First-principles data

## FeRh, thin (110)-oriented layer, ca. 10 Å thick
PBE results
density of states within about 0.2 eV of the Fermi level: 0.871 states/eV per atom
spin polarisation near the Fermi level: -58.24 %
largest spin moment on one atom: 3.223 μB

## β-NiH (110) surface, 6.5 Å thick film
r2SCAN results
distance between the film's outermost nuclei: 5.055 Å
shortest distance between two atoms: 1.720 Å

## orthorhombic ordered Hf0.5Zr0.5Al3 [Cmcm, orthorhombic]
SevenNet-0 (machine-learned potential) results
shear modulus (Hill average): 28.83 GPa
Young's modulus (Hill average): 79.03 GPa
highest zone-centre vibration of the computed cell: 312.8 cm⁻¹
energy of mixing from ZrAl3 and HfAl3 in the Fmmm structure: 0.117 meV/atom
Poisson's ratio (Hill average): 0.371
longitudinal speed of sound in a polycrystal: 5.208 km/s

## IrAl, thin (110)-oriented layer, ≈11 Å thick, Al → Zr substitution at the outermost Al sites
r2SCAN results
density of states within about 0.2 eV of the Fermi level: 0.463 states/eV per atom

## trigonal Pb3SSeTe [P3m1, trigonal], Bi_Te, substituted fraction x = 1/4
rev-vdW-DF2 results
calculated widest gap near the Fermi level: 0.202 eV
calculated gap between filled and empty levels: 0.000 eV

## monoclinic AlCl3 [C2/m, monoclinic]
PBE+D3(BJ) results
calculated smallest direct gap: 5.207 eV

## cubic Cu2O (111) surface [Pn-3m, cubic], 7.5 Å thick film
PBEsol results
ionization potential: 5.08 eV
lab value: ionisation energy 5.62 eV (cuprite, simple cubic, (111) face, 300 K, photoemission with 6 eV laser light)

## trigonal GeSi2 [P-3m1, trigonal], C_Ge, substituted fraction x = 1/8
PBEsol results
lattice constant a: 3.842 Å
lattice constant c: 9.350 Å
mean distance from the doped site to its 4 nearest neighbours: 2.057 Å
change in volume per atom: -5.116 %

## PtCuAl3 [P3m1]
PBE results
lattice constant a: 4.238 Å
lattice constant c: 5.075 Å
density: 7.143 g/cm³
mean distance to the nearest neighbour: 2.493 Å
shortest distance between two atoms: 2.458 Å

## orthorhombic Hg2Zn3S4Se (010) surface [Imm2, orthorhombic], 7.9 Å thick film
HSE06 results
ionization potential: 5.85 eV

## MgSiO3 [C2/m], (100) surface, 15.5 Å film
PBE results
remark: doubtful: it includes the strain energy of another functional's geometry
surface energy: 0.84 J/m²

## RuWO5 [Amm2], N substituting for O (next to 2 W), 5% N
PBEsol results
lattice constant a: 3.742 Å
lattice constant b: 3.893 Å
lattice constant c: 12.34 Å
mean distance from the doped site to its 2 nearest neighbours: 1.829 Å
change in volume per atom: 0.184 %

## zinc-blende SiGe [F-43m], neutral H interstitial, 32-atom cell
PBEsol results
calculated widest gap near the Fermi level: 0.401 eV
calculated gap between filled and empty levels: 0.000 eV
lab value: Si0.5Ge0.5 (alloy, amorphous): optical gap 1.43 eV (film, hydrogenated a-Si,Ge:H, about 50 at.% Ge, magnetron sputtered, Tauc plot)

## AlBN2 [R3m], neutral N vacancy (next to 1 Al and 3 B), 28-atom cell
PBEsol results
remark: doubtful
net spin moment of the cell: 0.489 μB
largest spin moment on one atom: 0.021 μB

## ZrTe5 [Cmcm], sheet, 3 layers
LDA results
work function: 4.64 eV

## trigonal TiSTe [P3m1, trigonal], isolated sheet, 3-layer
PBEsol results
work function: 5.20 eV

## WMo2S6, V_S (q = 0) in a sheet, supercell of 36 atoms
PBE results
ionization potential: 5.79 eV

## cubic Na2MoO4 [Fd-3m, cubic]
r2SCAN results
static dielectric constant: 5.9
lab value: static permittivity 4.1 (α, ceramic, at 13.394 GHz, sintered at 660 °C)

## monoclinic ordered AlP0.25As0.75 (010) surface [Cm, monoclinic], 6.0 Å thick film
r2SCAN results
surface energy: 0.87 J/m²

## InSb, (110) film, about 9 Å thick, with P for the outermost Sb
r2SCAN+rVV10 results
calculated band gap: 0.79 eV

## tetragonal NbAs [I41md, tetragonal]
SevenNet-0 (machine-learned potential) results
volume: 18.0 Å³ per atom
lab value: volume 17.39 Å³/atom (diffraction)

## TaSiC2 [P3m1], P substituting for C (next to 1 Si and 3 Ta), 1 in 16
PBEsol results
density of states within about 0.4 eV of the Fermi level: 0.272 states/eV per atom

## tetragonal Al4As3PO16 [I-4, tetragonal]
MACE-MPA-0+D3(BJ) (machine-learned potential) results
formation energy: -2.31 eV per atom

## rhombohedral HgIn [R-3m, rhombohedral], O_i (q = 0), mercury-rich, 32 atoms/cell
LAK results
remark: doubtful: it includes the strain energy of another functional's geometry
formation energy: -2.25 eV